1. CrO4Re in C2/m, no. 12: r²SCAN+U largest atom-resolved magnetic moment 2.34 Bohr magnetons, μ_0M 0.00 T, magnitude of the spin polarisation of the Fermi-level density of states 0.0 %, energy gain of the FM state over the most stable alternative spin configuration -31 meV per magnetic atom; vs measured: ordered moment = 1.91 μB (for Cr, 2 K, neutron powder diffraction)
2. Na3FeOCl4 in P21/m: r²SCAN+U volume per atom 22.4 Å3/atom